Q: What does GGA-PBEsol give for Ti3Te (Pm-3n)?
A: The formation energy is -0.42 eV/atom.

Q: What does r2SCAN meta-GGA give for orthorhombic InLuSr<sub>2</sub>Te<sub>4</sub> (Imma, no. 74) (C2/m order with 62% unlike pairs)?
A: The D(E) averaged from about 0.4 eV below to about 0.4 eV above E<sub>F</sub> is 0.156 states/eV per atom and the E − E(P2/m order, 46% unlike pairs) is -4.691 meV atom⁻¹.

Task: estimate the RPA@r2SCAN result for cubic IrPt (Pm-3m, no. 221) (remark: doubtful: it includes the strain energy of another functional's geometry).
Answer: relative energy E<sub>rel</sub> (reference: I41/amd structure) 341.5 meV atom⁻¹

Q: What does HISS give for triclinic C<sub>5</sub>H<sub>4</sub>N<sub>2</sub>O<sub>3</sub>S<sub>2</sub> (P-1, no. 2)?
A: The electron effective mass is 2.51 mₑ.

Q: What does r2SCAN meta-GGA give for ScTlS2 (R-3m)?
A: The lowest Γ-point phonon frequency excluding acoustic modes (imaginary reported as negative) is 52.64 cm⁻¹.

Task: estimate the v2-sregTM result for trigonal Cs<sub>2</sub>I<sub>6</sub>U (P-3m1, no. 164).
Answer: maximum local spin moment 2.101 μ_B

Task: estimate the HSE06 hybrid DFT result for tetragonal GeO<sub>4</sub>Zr (I4<sub>1</sub>/amd, no. 141).
Answer: atomic volume 11.7 Å³ per atom
Experiment gives GeO4Zr (I41/a) a volume of 10.41 Å³/atom (diffraction).

Q: What does PBEsol+DMFT give for tetragonal FePd<sub>3</sub>Pt<sub>4</sub> (P4/mmm, no. 123)?
A: The largest long-lived d-shell local moment in the paramagnetic state is 2.760 μ_B and the largest equal-time local magnetic moment of any d shell is 2.950 μ_B.

Task: estimate the GLLB-SC result for Na2ZnBr4 (Cmmm) (+1% biaxial strain in the (001) plane).
Answer: calculated E<sub>g</sub> (direct) 5.495 eV

Task: estimate the PET-OMat-S (machine-learned potential) result for Ti3Nb3Pt2 (Pmm2).
Answer: B<sub>0</sub> 176 GPa

Q: What does GGA-PBEsol give for tetragonal B<sub>2</sub>Fe<sub>2</sub>Hf (I4/mmm, no. 139) (+0.75% biaxial strain in the (001) plane)?
A: The mean biaxial stress (tension positive) is 3.866 GPa.

Task: estimate the SevenNet-l3i5 (machine-learned potential) result for Sc5OsPd4 (P4/mmm).
Answer: formation energy -0.86 eV/atom